Ga2B3P5 (Imm2, #44) by PBEsol → calculated direct gap Eg,dir 0.603 eV
ZnCd2Te3 (P3m1, #156), under biaxial strain of -1.2% in the (0001) plane by HSE06@PBE → calculated direct gap Eg,dir 1.283 eV
ZnBa2N2 (I4/mmm, #139), under biaxial strain of -1% in the (100) plane by PBE0@PBE → calculated direct gap Eg,dir 1.854 eV
magnesite (magnesium carbonate), under biaxial strain of +1% in the (0001) plane by HSE06@PBE → calculated direct gap Eg,dir 7.628 eV
SiGe2N4 (R3m, #160) by PBEsol → calculated direct gap Eg,dir 1.904 eV
ordered Mg0.75Zn0.25O (Pm-3m, #221), uniaxial strain ε = -4.5% along [111] by LDA → calculated direct gap Eg,dir 3.013 eV
ZrSi2O6 (C222, #21) by PBE0@PBE → calculated direct gap Eg,dir 7.722 eV
CuAu-ordered Ga2PAs (P-4m2) by revPBE → calculated direct gap Eg,dir 0.692 eV; vs experiment: GaP0.5As0.5 (alloy, F-43m): smallest direct gap 2.04 eV (polycrystal, 1e+17 carriers per cm³, 300 K, electroreflectance)
GaIn3SbP3 (R3m, #160), (0001)-plane biaxial strain: -1.5%, cell clamped out of plane by HSE06 → calculated direct gap Eg,dir 0.882 eV
YNbO4 (yttrium niobate) (Cmmm, #65), at 5 GPa by GW (G0W0@PBE) → calculated direct gap Eg,dir 3.726 eV; vs experiment: YNbO4 (monoclinic fergusonite, C2/c) at ambient pressure: band gap 4.56 eV (powder, 300 K, diffuse reflectance)
Sc3YAl2N6 (Cm) by r2SCAN → calculated direct gap Eg,dir 2.946 eV
CSi11 (R3, #146) by optB88-vdW → calculated direct gap Eg,dir 0.776 eV
Al6PAs5 (Pm, #6), under biaxial strain of -3% in the (001) plane by HSE06@PBE → calculated direct gap Eg,dir 1.791 eV
Cu5AuBr6 (P3m1, #156) by GFN1-xTB (tight binding) → calculated direct gap Eg,dir 1.055 eV
Mg2SnSiN4 (I-4) by PBE0@PBE → calculated direct gap Eg,dir 4.337 eV
Al2GaAs3 (Imm2, #44) by HSE06@PBE → calculated direct gap Eg,dir 1.942 eV
HgCd3S3Se (P3m1), on the lattice of HgZn3S3Se by PBEsol → calculated direct gap Eg,dir 0.552 eV
Ag3VO4 (silver orthovanadate) (P-1, #2), under biaxial strain of +3% in the (001) plane by r2SCAN → calculated direct gap Eg,dir 1.493 eV
ZnCs2SeSO6 (R-3m, #166) by PBEsol → calculated direct gap Eg,dir 3.714 eV
Al3In4ScN8 (Pm, #6), in the unit cell of ScGa4Al3N8 by mBJ → calculated direct gap Eg,dir 2.180 eV
Pb2ZrTiO6 (P4/mmm), started as Cmmm by PBEsol0 (remark: doubtful: the step to a band edge, which was taken from another method's bands, may not hold here) → calculated direct gap Eg,dir 4.312 eV
SnPbHf2O6 (Amm2) by GLLB-SC → calculated direct gap Eg,dir 4.223 eV
CsCu2Cl3 (Cmcm), +0.8% biaxial strain in the (001) plane by r2SCAN → calculated direct gap Eg,dir 2.304 eV; vs experiment: CsCu2Cl3 (Cmcm): optical gap 4.33 eV (film, 90 K, optical absorption)
Ga5PAs4 (I-4m2) by HSE06 → calculated direct gap Eg,dir 1.274 eV; vs experiment: GaP0.2As0.8 (alloy, F-43m): band gap 1.65 eV (300 K, direct, electroreflectance)
ordered Mg0.6Zn0.4O (R-3m, #166), at 2 GPa by PBE+U → calculated direct gap Eg,dir 2.934 eV
ordered MgS0.5Se0.5 (P4/mmm, #123), under uniaxial strain of +1.5% in the [110] direction, other dimensions fixed by r2SCAN → calculated direct gap Eg,dir 2.814 eV
GeP (germanium phosphide), two-dimensional structure by r2SCAN+D3(BJ) → calculated direct gap Eg,dir 2.188 eV
CsSbI4 (Cmmm, #65) by PBE0 → calculated direct gap Eg,dir 2.731 eV
Bi2O2Se (bismuth oxyselenide) (I4/mmm, #139), +1.5% shear deformation between [100] and [001] by HSE06 → calculated direct gap Eg,dir 2.005 eV
ordered Hf0.5Zr0.5Se2 (Pc, #7) by LAK → calculated direct gap Eg,dir 1.186 eV
Al2LuLaO6 (R32, #155), under uniaxial strain of +2% in the [0001] direction, other dimensions fixed by PBEsol → calculated direct gap Eg,dir 4.903 eV
PbMgNa2O4 (I-4m2, #119), at 3 GPa by HSE03 → calculated direct gap Eg,dir 2.702 eV